Compound & Space group & System & experimental value & Method & Remark & Result \\
\hline
La3Sb5O12 & I-43m & - & - & DFT-HSE06 & - & theoretical E_gap 4.31 eV \\
As4ClCs3O12Ta2 & R-3 & - & - & DFT-r2SCAN & - & cell volume per atom 20.8 Å³ per atom \\
Al3Ba & Cmcm & - & - & DFT-r2SCAN & - & enthalpy of formation -0.26 eV atom⁻¹ \\
Gd8O13Pb & R-3m & - & - & DFT-r2SCAN & - & enthalpy of formation -3.44 eV atom⁻¹ \\
MgZn3Se4 & I-42m & - & - & DFT-r2SCAN & - & mass density 4.72 g/cm^3; energy relative to competing phases 11 meV/atom; E_coh per atom 3.02 eV atom⁻¹ \\
BiLaSrTe & F-43m & - & - & r2SCAN+rVV10 & - & modulus of elasticity in shear 26 GPa; E 64 GPa \\
rutile O2Sn(210) surface & P4_2/mnm & - & - & r2SCAN+rVV10 & - & E_surf 1.84 J m⁻² \\
O17Sr7V4 & R-3m & - & - & r2SCAN+rVV10 & - & mass density 4.11 g/cm^3; energy relative to competing phases 89 meV/atom; E_coh per atom 5.98 eV atom⁻¹ \\
Ge6NiSc2 & Cmmm & - & - & DFT-r2SCAN & - & cell volume per atom 17.3 Å³ per atom \\
Mg2SnO4 & P4122 & (210) surface & - & r2SCAN+rVV10 & - & E_surf 1.74 J m⁻² \\
Fe3Pd & P4/mmm & - & - & DFT-r2SCAN & - & enthalpy of formation -0.06 eV atom⁻¹ \\
Hf2Te & C2/m & - & - & DFT-r2SCAN & - & cell volume per atom 26.7 Å³ per atom \\
ordered CuAlTe0.25S1.75 & Pm & - & - & SCAN & - & enthalpy of formation -0.83 eV atom⁻¹ \\
NiGeO2 & P1 & (-111) surface & - & r2SCAN+U & may be polar & E_surf 0.64 J m⁻² \\
Ca2Be3SnAs4 & R-3m & - & - & r2SCAN+rVV10 & - & cell volume per atom 19.6 Å³ per atom \\
BBa3C25F5La & P1 & - & - & DFT-r2SCAN & - & cell volume per atom 11.7 Å³ per atom \\
Cs2I4Mg & I4/mmm & - & - & r2SCAN+rVV10 & - & enthalpy of formation -1.54 eV atom⁻¹ \\
F6GeSr & P-1 & spin polarization neglected & - & DFT-r2SCAN & - & theoretical E_gap 6.89 eV \\
TcV2 & Cmmm & - & - & DFT-r2SCAN & - & magnetization M 0.00 μB/atom \\
B2Co3Sc & P6/mmm & - & volume 10.23 Å³/atom (diffraction) & DFT-r2SCAN & - & cell volume per atom 10.1 Å³ per atom \\
As3GaSnZn & Imm2 & Ge dopant on a Ga site & - & the study of a defect (r2SCAN+rVV10, against HSE06's band edges) & - & defect formation enthalpy at mid-gap EF under the growth conditions most favourable to the defect 0.17 eV \\
Ca3CdMgO5 & Cm & - & - & r2SCAN, without spin-orbit coupling, at 300 K & - & DOS effective mass of electrons mde 0.39 m_0; hole DOS mass 7.38 m_0 \\
Li2ThGe2 & P21/m & - & - & DFT-r2SCAN & - & magnetization M 0.00 μB/atom \\
GaO8Ti2V & P2/c & - & - & r2SCAN+rVV10 & - & bulk modulus K 216 GPa \\